Calculated properties

CaLaV2O6 (No. 6)
functional: r2SCAN
asymptotic Curie temperature: -27 K

V2IrPd (No. 123)
functional: r2SCAN
remark: The state that began with all its spins parallel has lost its moments, and lies 7.5 meV per spin above this order in r2SCAN, which is far less than parallel spins do in the model. So its spins don't follow the model, and none of these values can be relied on
asymptotic Curie temperature: -282 K

BaEuAg2Te2F2 (No. 99)
functional: r²SCAN+U
asymptotic Curie temperature: -3.6 K

berthierite (FeSb2S4) (No. 62)
functional: r2SCAN
asymptotic Curie temperature: -156 K

TiCoPt (Cmcm)
functional: r2SCAN
asymptotic Curie temperature: 111 K

VCrC (No. 156)
functional: r2SCAN
asymptotic Curie temperature: -3.9 K

Nb2CrCo3 (No. 166)
functional: r2SCAN
asymptotic Curie temperature: 279 K

Ba6Ru3O12Cl2 (No. 164)
functional: r2SCAN
remark: With all its spins parallel, the crystal lies 26 meV per spin above this order in r2SCAN, which is far more than in the model. So its spins don't follow the model, and none of these values can be relied on
asymptotic Curie temperature: -21 K

EuIrAl4Si2 (No. 123)
functional: r²SCAN+U
asymptotic Curie temperature: -8.0 K
measured: Curie-Weiss temperature = 9.2 K (for Eu, along c, from the magnetic susceptibility, on a single crystal)

FrEuCl3 (No. 127)
functional: r²SCAN+U
asymptotic Curie temperature: -3.4 K

EuPd2Ge (No. 62)
functional: r²SCAN+U
asymptotic Curie temperature: 7.8 K

Ca4Ru6O19 (No. 197)
functional: r2SCAN
asymptotic Curie temperature: -788 K